First-principles data

Al2PAs [P-3m1], Sn substituting for Al (site 2 of 5), 1 in 24 / DFT-PBE / unit-cell parameter a 3.708 Å / lattice parameter c 23.73 Å / average nearest-neighbor distance at the 8-coordinate dopant site 2.770 Å / volume change per atom 1.589 %
YbMg2Bi2 [P-3m1, no. 164], under -1.2% of biaxial strain in the (0001) plane / HSE06+D3(BJ) (remark: 4f levels left out) / theoretical largest energy gap near the Fermi level 1.063 eV / theoretical HOMO-LUMO energy gap ΔEHL 1.063 eV [measured: unstrained YbMg2Bi2 (P-3m1): band gap = 0.3 eV (powder, thermal gap from Arrhenius fit of intrinsic resistivity)]
YNbO4 [P2/c], neutral O vacancy (4-fold site), 24-atom cell / DFT-PBEsol (remark: doubtful: the result may have an error that comes from the set-up or the analysis) / average outward movement of the atoms coordinating the defect site -0.020 Å
Zn2SeTe [P3m1, no. 156] / Stillinger-Weber (force field) / B0 78 GPa
ScGe2SbSe5 [P3m1, no. 156] / rev-vdW-DF2 / E_f -0.7 eV atom⁻¹
TlAgAl2F8 [I4/mmm, no. 139] / SevenNet-l3i5 (machine-learned potential) (remark: doubtful: the cell and its end members may not have kept one structure) / energy relative to the composition-weighted average of TlAlF4 and AgAlF4 in their P4/mmm forms 1.239 meV/atom
(10-10) NaLaTe2 surface [R-3m, no. 166], 7.9 Å film / DFT-PBEsol / theoretical band-gap energy 1.6 eV
Mg3Zn5O8 [Amm2, no. 38], neutral Zn vacancy (site 3 of 3), 32-atom cell, from the pure elements / DFT-PBE (remark: doubtful: it includes the strain energy of another functional's geometry) / energy of formation 6.0 eV
Sn3Si2CGe4 [Imm2, no. 44] / DFT-PBEsol / theoretical band-gap energy 0.0 eV
Mg3Zn2O5 [R-3m, no. 166] / DFT-PBE / unit-cell parameter a 3.033 Å / lattice parameter c 36.98 Å / calculated density 4.796 g/cc / average nearest-neighbor distance ⟨dNN⟩ 2.131 Å / average nearest-neighbor distance around Zn (CN = 6) 2.165 Å
Sb4SeTe5 [C2/m, no. 12] / PET-MAD-S 1.6 (machine-learned potential) / Voigt–Reuss–Hill shear modulus 14.56 GPa / E_VRH 36.02 GPa / Poisson's ratio from the Hill-averaged bulk and shear moduli 0.237 / vL (polycrystal) 2.647 km s⁻¹ / vt (polycrystal) 1.555 km s⁻¹ / Debye temperature derived from elastic moduli 159.7 K
Au3Y3SeS5 [R3, no. 146] / DFT-HSE06 (remark: doubtful: it includes the strain energy of another functional's geometry) / energy relative to the composition-weighted average of AuYS2 and AuYSe2 in their P3m1 forms -16.97 meV/atom
Hf2Ti4SiGeO16 [I222, no. 23] / DFT-PBEsol / E_f -3.0 eV atom⁻¹
BiSbSeTe2 [R3m, no. 160], 2D form, 1 layer / DFT-HSE06 (remark: doubtful) / ionisation energy 5.5 eV
TiSn2S3Se3 [R3, no. 146], 2D form, 1 layer / r²SCAN+rVV10 (remark: doubtful: it includes the strain energy of another functional's geometry) / E_f -0.7 eV atom⁻¹
Co (cobalt metal) [Fm-3m, no. 225], (001) surface plane, 8.7 Å film / DFT-PBEsol / work function Φ 4.8 eV [measured: Co (fcc, Fm-3m): work function = 5 eV]